DFT results

At the EAM (force field) level, orthorhombic intermetallic Ti$_{2}$CuAl (space group Pmmm) ((001)-plane biaxial strain: +3%) (remark: doubtful: it relaxed to a cell whose proportions differ from the given one's by over 8%) shows a mean atomic volume of 16.6 Å^3/atom.

At the vdW-DF-cx level, Ag4SeF2 (space group I4/mmm) shows a mean atomic volume of 20.2 Å^3/atom.

According to EAM (force field), hexagonal intermetallic Ni$_{2}$Mo (space group P6$_{3}$/mmc) has a mean atomic volume of 12.8 Å^3/atom.

At the HSE level, cubic C2 N4 Si1 (space group Pn$\bar{3}$m) ((111)-plane biaxial strain: +3.6%) shows a mean atomic volume of 20.3 Å^3/atom.

According to r²SCAN, rhombohedral Ge3 Ni1 S2 Te2 (space group R$\bar{3}$m) has a mean atomic volume of 20.5 Å^3/atom.

According to GGA-PBEsol, Ba2PBr (space group R-3m) has a mean atomic volume of 35.9 Å^3/atom.

At the GGA-PBEsol level, tetragonal Cl1 Cs2 F5 In1 Na1 (space group I4mm) shows a mean atomic volume of 19.7 Å^3/atom.

According to HSE, orthorhombic calcium copper oxide (Ca$_{2}$CuO$_{3}$) (space group Immm) (under 10 GPa pressure) has a mean atomic volume of 11.6 Å^3/atom. In experiments on Ca2CuO3 (Immm) at ambient pressure, the volume is 12.56 Å³/atom (diffraction).

According to GGA-PBEsol, rhombohedral potassium rhodium selenide (KRhSe$_{2}$) (space group R$\bar{3}$m) ([0001] axis strained uniaxially by +1%) has a mean atomic volume of 22.4 Å^3/atom.

According to r²SCAN, orthorhombic lead mercury zinc selenide (Pb$_{2}$HgZnSe$_{4}$) (space group Pmmm) has a mean atomic volume of 25.6 Å^3/atom.

At the GGA-PBEsol level, Sc3AsSeS (space group Imm2) (-1% biaxial strain in the (001) plane) shows a mean atomic volume of 18.6 Å^3/atom.

At the MACE-MPA-0 (machine-learned potential) level, orthorhombic nickel gold copper antimonide (Ni$_{3}$AuCu$_{2}$Sb$_{2}$) (space group Amm2) shows a mean atomic volume of 14.9 Å^3/atom.